DFT results

At the HSE06 level, Ca₃BaO₄ (Cmmm) shows a theoretical bandgap of 4.29 eV.
According to HSE06, chalcopyrite ZnGeAs₂ (I-42d) (pressure: 2 GPa) has an average volume per atom of 22.2 Å³ per atom. Experimentally, ZnGeAs2 (I-42d) at ambient pressure has a volume of 22.40 Å³/atom (diffraction).
According to r²SCAN-L, NiCoHfSi₃ (R3m) (pressure: 6 GPa) has a theoretical bandgap of 0.00 eV.
According to RS-DDH, InB₃N₄ (P-43m) (ε_biax = +1% in the (111) plane) has a theoretical bandgap of 4.74 eV.
At the r2SCAN level, W2MoGeC4 (P3m1) (remark: without LO-TO splitting) shows a highest optical phonon frequency at Γ of 723 1/cm.
According to PET-OMat-S (machine-learned potential), RhMo₂Ti₃ (P4/mmm) (remark: without LO-TO splitting) has a highest optical phonon frequency at Γ of 280 1/cm.
At the PET-MAD-S 1.6 (machine-learned potential) level, MgSiPAs (I2₁2₁2₁) shows a bulk modulus K of 66 GPa.
According to optB88-vdW, GaCuCl₄ (I-4) (remark: doubtful: it relaxed to a cell whose proportions differ from the given one's by over 8%) has an average volume per atom of 24.0 Å³ per atom. Experiment gives GaCuCl4 (P-42c) a volume of 24.90 Å³/atom (288 K, diffraction).
According to MACE-MPA-0 (machine-learned potential), Li2O (Pnma) has an E_f of -1.83 eV/atom. Experiment gives Li2O (Fm-3m) a formation enthalpy of -594 kJ/mol (298 K).
At the HSE06 level, In₂Zn₂CdO₆ (R3m) (pressure: 10 GPa) (remark: without LO-TO splitting) shows a highest optical phonon frequency at Γ of 737 1/cm.
At the r2SCAN level, K2MgGeSe4 (I-42m) shows a unit-cell edge length a of 8.068 Å, a unit-cell edge length c of 6.675 Å, a ρ_calc of 3.753 g/cm³, an average nearest-neighbor distance of 2.650 Å and an average distance from Se to its 2 nearest neighbors of 2.497 Å.
At the PBEsol level, Ga2Se5 (I4/m) shows a shear modulus (VRH average) of 23.38 GPa, a Young's modulus (Voigt–Reuss–Hill average) of 53.64 GPa, an elastic stiffness coefficient c11 of 56.86 GPa, an elastic stiffness coefficient c12 of -6.46 GPa, an elastic stiffness coefficient c13 of 12.85 GPa and an elastic stiffness coefficient c33 of 92.04 GPa.